Within MACE-MPA-0 (machine-learned potential), cubic cesium silver bismuth chloride is found to have a cell volume per atom of 33.3 A^3/atom. Experimentally, it has a volume of 31.43 Å³/atom (293 K, diffraction).
Within r2SCAN+D3(BJ), triclinic Te2O3F2 [P-1] (-1% biaxial strain in the (001) plane) (remark: without LO-TO splitting) is found to have a highest-frequency Γ mode without LO–TO splitting of 735 1/cm.
Within DFT (PBEsol), cubic CaNaAs [F-43m] is found to have a highest zone-center phonon frequency of the computed cell of 240.5 1/cm.
Within r2SCAN meta-GGA, cubic Cu4AgZr [F-43m] is found to have a formation energy from the elements of -0.16 eV/atom.
Within M06-2X, trigonal AlB2N3 [P3m1] (+0.5% uniaxial strain along [11-20]) is found to have a computed lowest direct band-gap energy E_dir of 8.777 eV.
Within HSE06 hybrid DFT, orthorhombic CuW5 [Cmmm] (on the lattice of W5Ag) is found to have a computed bandgap of 0.00 eV.
SnHgSe2 [P63mc] was studied in HSE06 hybrid DFT, where its conduction-band effective mass equals 0.38 m_e.
Within Stillinger-Weber (force field), Zn5S2SeTe2 [R3m] (+1% uniaxial strain along [1-100]) is found to have a cell volume per atom of 24.0 A^3/atom.
Within rev-vdW-DF2, Ru2Ni2GeSi [P4mm] (on the lattice of Pt2Ni2GeSi) is found to have an average DOS within approximately ±0.2 eV of the Fermi level of 1.193 states/eV per atom, a spin polarization near EF of -20.16 % and a largest single-site spin moment (m_max) of 0.706 μB.
wurtzite H4NF (at 6 GPa) was studied in MS1, where its cell volume per atom equals 8.1 A^3/atom. Experiment gives H4NF (P63mc) at ambient pressure a volume of 10.17 Å³/atom (diffraction).
Within MACE-MPA-0 (machine-learned potential), Fe2AlB2 [Cmmm] is found to have a formation energy from the elements of -0.43 eV/atom.
tetragonal niobium arsenide [I41md] (-2% biaxial strain in the (110) plane) was studied in r2SCAN meta-GGA (remark: without LO-TO splitting), where its highest-frequency Γ mode without LO–TO splitting equals 291 1/cm. In experiments on unstrained NbAs (body-centred tetragonal, non-centrosymmetric (C4v), I41md), the highest zone-centre phonon is 275 cm⁻¹ (single crystal, 300 K, Raman spectroscopy).